When ordered Hf0.5Ti0.5O2(100) surface (C2/m) (thickness t = 15.0 Å) is calculated with WC, the calculated band gap is 1.92 eV. In the lab, Hf0.5Ti0.5O2 (orthorhombic, Pbcn) shows an optical gap of 3.42 eV (film, as deposited, indirect allowed transition, XPS Hf:Ti 0.48:0.52, optical absorption).
When Bi2Te3 (R-3m) is calculated with HSE, the calculated band gap is 0.57 eV. When it is measured, the band gap is 0.13 eV (tetradymite-type, 300 K).
We ran HSEsol on a freestanding sheet of Al2H8Mg (P-3m1) (3-layer stack) and found that its calculated band gap is 5.63 eV.
When the (010) surface of MgZnO2 (C2/m) (6.1 Å film) is calculated with HSE06@PBE, the calculated band gap is 2.67 eV. Experiment gives Mg0.5Zn0.5O (alloy) a band gap of 4.5 eV (film).
We ran HSE06@PBE on AlCInTe(11-20) surface (R3m) (thickness t = 5.8 Å) and found that its calculated band gap is 1.00 eV.
When CdRh2Sn(110) surface (Fm-3m) (thickness t = 4.5 Å) is calculated with GGA-PBEsol, the calculated band gap is 0.00 eV.
When the (001) surface of reidite (ZrSiO4) (I41/a) (10.6 Å film) is calculated with PBE+rVV10L, the calculated band gap is 3.96 eV. Measurements on bulk ZrSiO4 (phase not stated) find a band gap of 6.5 eV (approximate).
When diamond cubic Si is calculated with HSEsol, the calculated band gap is 1.09 eV. Experiment gives it a band gap of 1.12 eV (diamond cubic, 300 K, absorptance spectroscopy with Tauc analysis).
When GeSb2SnTe5(010) surface (Cm) (thickness t = 6.1 Å) is calculated with r²SCAN, the calculated band gap is 0.62 eV.
We ran PBE0@PBE on SiSe2 (I-42d) and found that its calculated band gap is 4.08 eV. As measured, SiSe2 (phase not stated) has a band gap of 2.4 eV.
When AgKO2 (P21/c) is calculated with GGA-PBEsol, the calculated band gap is 0.54 eV.
We ran HSE06@PBE on Li2CS2O (Cc) and found that its calculated band gap is 3.03 eV.